Calculated properties

Rb5TlS4 in Pmmn / r2SCAN+rVV10 / calculated smallest valence-to-conduction band separation at the same k-point 1.96 eV / calculated band gap in the presence of spin-orbit coupling 1.97 eV
Rb2CuBr2Cl2 in Cmce, orthorhombic / DFT-HSE06 / calculated smallest valence-to-conduction band separation at the same k-point 2.37 eV; vs experiment: optical gap = 1.88 eV (powder, called the band gap by the source)
MnV4S8 in F-43m, cubic / DFT-HSE06 / calculated smallest valence-to-conduction band separation at the same k-point 1.30 eV
NaCuGaF6 in P-31c / DFT-HSE06 / calculated smallest valence-to-conduction band separation at the same k-point 4.49 eV
La3N2Cl3 in Cmcm, orthorhombic / DFT-HSE06 / calculated smallest valence-to-conduction band separation at the same k-point 2.72 eV / calculated band gap in the presence of spin-orbit coupling 2.25 eV
Rb3IrH6 in Fm-3m / DFT-HSE06 / calculated smallest valence-to-conduction band separation at the same k-point 4.52 eV / calculated band gap in the presence of spin-orbit coupling 4.11 eV / calculated minimum direct band gap with spin-orbit coupling 4.16 eV
Tl2NbBr4Cl2 in C2/m, monoclinic / DFT-HSE06 / calculated smallest valence-to-conduction band separation at the same k-point 1.68 eV
Y2MnF8 in C2/m, monoclinic / DFT-HSE06 / calculated smallest valence-to-conduction band separation at the same k-point 7.17 eV